{"compound": "HfZr", "space_group": "P-6m2", "system": "(11-20) surface, 6.4 Å film", "method": "PBE", "work function [eV]": 3.13}
{"compound": "CuInF4", "space_group": "C2/m", "method": "PET-MAD-S 1.6 (machine-learned potential)", "remark": "without LO-TO splitting", "highest zone-center phonon [cm-1]": 485}
{"compound": "InAlGa2As2Sb2", "space_group": "Pm", "method": "PBEsol", "mean distance from Ga to its 4 nearest neighbours [Å]": 2.569, "mean distance from Al to its 4 nearest neighbours [Å]": 2.566}
{"compound": "InGaN2", "space_group": "P-4m2", "observed": "In0.5Ga0.5N (alloy, wurtzite, P63mc): band gap 1.75 eV (film, 295 K, optical absorption)", "method": "HSE06@PBE", "calculated widest gap near the Fermi level [eV]": 1.158, "calculated gap between filled and empty levels [eV]": 1.158}
{"compound": "As2Sb2SeTeS4", "system": "2D slab", "method": "HSE06@PBE", "remark": "doubtful", "ionization potential [eV]": 5.64}
{"compound": "InGaSeTe", "space_group": "Cm", "system": "sheet, 1 layer", "method": "r2SCAN", "remark": "doubtful", "electron affinity [eV]": 4.12}
{"compound": "CoCu2", "space_group": "I4/mmm", "method": "PBE", "lattice constant a [Å]": 2.493, "lattice constant c [Å]": 11.23, "density [g/cm³]": 8.849, "mean distance to the nearest neighbour [Å]": 2.493, "shortest distance between two atoms [Å]": 2.493}
{"compound": "rhombohedral perovskite GaLaO3", "method": "MACE-MPA-0 (machine-learned potential)", "formation energy [eV/atom]": -2.84}